Simulation summary

Calculations on Tl2C15F2 [P1] with r²SCAN+rVV10 yield a volume of 12.0 Å³/atom. With r²SCAN+D4, we obtain for NbAl2O5F [C2/m] a volume of 11.0 Å³/atom. With DFT (r2SCAN), we obtain for CrMn3AgSe5 [R3m] a density of 5.10 g/cm³, an energy above competing phases of 55 meV/atom and a cohesive energy of 3.62 eV/atom. Calculations on CaCl2-type PtO2 with DFT (r2SCAN) yield a density of 11.73 g/cm³, an energy above competing phases of -171 meV/atom and a cohesive energy of 4.41 eV/atom. In the lab, PtO2 (phase not stated) shows a density of 10200 kg/m³ (298 K). With DFT (r2SCAN), we obtain for Mn3ReTi2 [P6_3/mmc] a net magnetic moment of 0.00 μB/atom. Calculations on La2Li2Sb3As [I4mm] with DFT-PBE yield a net magnetic moment of 0.00 μB/atom. Calculations on half-Heusler PdYSb with hybrid DFT (HSE06) yield a computed band gap of 0.44 eV. With PBE0, we obtain for ZrPb3F10 [Pnma] a volume of 14.8 Å³/atom. As measured, ZrPb3F10 (Cmcm) has a volume of 14.49 Å³/atom (diffraction). Calculations on BSO4F [Cc] with DFT-PBE yield a volume of 12.3 Å³/atom. With DFT (r2SCAN), we obtain for NiTh [Pnma] a density of 11.02 g/cm³, an energy above competing phases of 72 meV/atom, a cohesive energy of 5.62 eV/atom and a states at Fermi level of 0.71 per eV per atom. Calculations on Cr2KCl5 [P4/mmm] with DFT-PBE yield a lead of parallel spins over the best other order of -337 meV per magnetic atom. With a learned potential, harmonic, on a structure that the potential relaxed and DFT didn't, we obtain for SnAg2SrSe4 [I222] (element: Sr) a lowest optical phonon at Γ (negative if imaginary) by a learned potential of 35 cm⁻¹, a highest phonon at Γ without the LO shift by a learned potential of 248 cm⁻¹, a lowest phonon among the waves that double the cell (negative if imaginary) by a learned potential of 25 cm⁻¹, a most imaginary phonon (negative, or 0 if there is none) by a learned potential of 0 cm⁻¹, a top of the phonon spectrum by a learned potential of 260 cm⁻¹ and a mean phonon frequency by a learned potential of 115 cm⁻¹.